{"compound": "Sc3Y2N5", "space_group": "I4/mmm", "method": "PET-OMat-S+D3(BJ) (machine-learned potential)", "Hill-averaged shear modulus GH [GPa]": 140.1, "E_VRH [GPa]": 333.7, "stiffness matrix element C11 [GPa]": 365.3, "stiffness matrix element C12 [GPa]": 87.25, "stiffness matrix element C13 [GPa]": 84.78, "stiffness matrix element C33 [GPa]": 374.2}
{"compound": "CdHgTe2", "space_group": "P-4m2", "method": "PET-OMat-S (machine-learned potential)", "Hill-averaged shear modulus GH [GPa]": 13.28, "E_VRH [GPa]": 35.12, "stiffness matrix element C11 [GPa]": 55.21, "stiffness matrix element C12 [GPa]": 16.06, "stiffness matrix element C13 [GPa]": 27.72, "stiffness matrix element C33 [GPa]": 42.70}
{"compound": "cubic aluminium arsenide", "method": "optB88-vdW", "Hill-averaged shear modulus GH [GPa]": 41.74, "E_VRH [GPa]": 103.7, "stiffness matrix element C11 [GPa]": 105.5, "stiffness matrix element C12 [GPa]": 47.87, "stiffness matrix element C44 [GPa]": 53.50, "experimental value": "shear modulus = 42.4 GPa, Young's modulus = 116 GPa, C11 = 119.3 GPa (zinc blende, 300 K), C12 = 57.5 GPa (zincblende), C44 = 57.2 GPa (zinc blende, 300 K)"}
{"compound": "CdPtH6", "space_group": "R-3, No. 148", "method": "PBE", "Hill-averaged shear modulus GH [GPa]": 14.64, "E_VRH [GPa]": 37.40, "stiffness matrix element C11 [GPa]": 50.20, "stiffness matrix element C12 [GPa]": 10.18, "stiffness matrix element C13 [GPa]": 15.39}
{"compound": "Li4SrSe2Br2", "space_group": "P4/mmm, No. 123", "method": "PET-MAD-S 1.6 (machine-learned potential)", "Hill-averaged shear modulus GH [GPa]": 12.11, "E_VRH [GPa]": 31.31, "stiffness matrix element C11 [GPa]": 46.19, "stiffness matrix element C12 [GPa]": 16.53, "stiffness matrix element C13 [GPa]": 15.61, "stiffness matrix element C33 [GPa]": 39.42}
{"compound": "Hf2SnSiO8", "space_group": "Pmmm, No. 47", "method": "SevenNet-0 (machine-learned potential)", "Hill-averaged shear modulus GH [GPa]": 93.41, "E_VRH [GPa]": 245.9, "isotropic Poisson ratio (VRH)": 0.317, "longitudinal acoustic velocity (polycrystalline average) [km/s]": 6.776, "vt (polycrystal) [km/s]": 3.511, "Debye temperature from elastic wave velocities [K]": 517.8}
{"compound": "Al5PAs2Sb2", "space_group": "Cm", "method": "PBE", "Hill-averaged shear modulus GH [GPa]": 35.80, "E_VRH [GPa]": 89.88}
{"compound": "In4AlSb5", "space_group": "R3m, No. 160", "method": "SevenNet-l3i5 (machine-learned potential)", "Hill-averaged shear modulus GH [GPa]": 13.06, "E_VRH [GPa]": 35.18, "stiffness matrix element C11 [GPa]": 58.52, "stiffness matrix element C12 [GPa]": 30.27, "stiffness matrix element C13 [GPa]": 26.97, "stiffness matrix element C33 [GPa]": 59.82}
{"compound": "fcc cobalt metal", "method": "MACE-MPA-0 (machine-learned potential)", "Hill-averaged shear modulus GH [GPa]": 105.5, "E_VRH [GPa]": 270.5, "stiffness matrix element C11 [GPa]": 292.8, "stiffness matrix element C12 [GPa]": 163.0, "stiffness matrix element C44 [GPa]": 146.2, "experimental value": "Young's modulus = 199.7 GPa (β (fcc), 298 K), C11 = 225 GPa (298 K), C12 = 160 GPa (298 K), C44 = 92 GPa (298 K); Co (hcp (A3), P63/mmc): shear modulus = 79.92 GPa"}
{"compound": "Co3Ni3Cu2", "space_group": "Pmm2, No. 25", "method": "EAM (force field)", "Hill-averaged shear modulus GH [GPa]": 71.77, "E_VRH [GPa]": 187.8, "isotropic Poisson ratio (VRH)": 0.308, "longitudinal acoustic velocity (polycrystalline average) [km/s]": 5.396, "vt (polycrystal) [km/s]": 2.841, "Debye temperature from elastic wave velocities [K]": 422.6}
{"compound": "wurtzite mercuric selenide", "space_group": "P6_3mc, No. 186", "method": "PBE+D3(BJ)", "remark": "doubtful", "Hill-averaged shear modulus GH [GPa]": 11.17, "E_VRH [GPa]": 31.09, "stiffness matrix element C11 [GPa]": 63.22, "stiffness matrix element C12 [GPa]": 44.59, "stiffness matrix element C13 [GPa]": 34.64, "stiffness matrix element C33 [GPa]": 76.98, "experimental value": "HgSe (F-43m): shear modulus = 14.8 GPa (isotropic average of measured elastic constants)"}
{"compound": "HfTiCu2Ge2", "space_group": "Cmmm, No. 65", "method": "PET-MAD-S 1.6 (machine-learned potential)", "Hill-averaged shear modulus GH [GPa]": 70.46, "E_VRH [GPa]": 179.9, "highest Γ-point phonon frequency of the simulation cell [1/cm]": 266.4, "energy relative to the ordered I4mm structure [meV atom⁻¹]": 0.659}
{"compound": "PbTi2ZrS6", "space_group": "P4/mmm, No. 123", "method": "SevenNet-0 (machine-learned potential)", "remark": "doubtful: it relaxed to a cell whose proportions differ from the given one's by over 8%", "Hill-averaged shear modulus GH [GPa]": 17.08, "E_VRH [GPa]": 48.01, "stiffness matrix element C11 [GPa]": 142.0, "stiffness matrix element C12 [GPa]": 59.97, "stiffness matrix element C13 [GPa]": 60.11, "stiffness matrix element C33 [GPa]": 121.5}
{"compound": "sphalerite-type cadmium(II) selenide", "method": "SevenNet-l3i5 (machine-learned potential)", "Hill-averaged shear modulus GH [GPa]": 13.74, "E_VRH [GPa]": 37.39, "stiffness matrix element C11 [GPa]": 55.41, "stiffness matrix element C12 [GPa]": 39.18, "stiffness matrix element C44 [GPa]": 19.56, "experimental value": "CdSe (F-43m): Young's modulus = 53 GPa (film, on GaSb (211)B substrate, nanoindentation); CdSe (P63mc): shear modulus = 15.3 GPa"}
{"compound": "MgAlSi", "space_group": "P4/nmm, No. 129", "method": "SevenNet-l3i5 (machine-learned potential)", "Hill-averaged shear modulus GH [GPa]": 5.54, "E_VRH [GPa]": 16.11, "stiffness matrix element C11 [GPa]": 76.05, "stiffness matrix element C12 [GPa]": 45.17, "stiffness matrix element C13 [GPa]": 49.54, "stiffness matrix element C33 [GPa]": 90.77}
{"compound": "Hg3S2Se", "space_group": "I-4m2, No. 119", "method": "PBEsol", "remark": "doubtful", "Hill-averaged shear modulus GH [GPa]": 14.30, "E_VRH [GPa]": 39.59, "stiffness matrix element C11 [GPa]": 83.15, "stiffness matrix element C12 [GPa]": 36.47, "stiffness matrix element C13 [GPa]": 51.54, "stiffness matrix element C33 [GPa]": 66.88}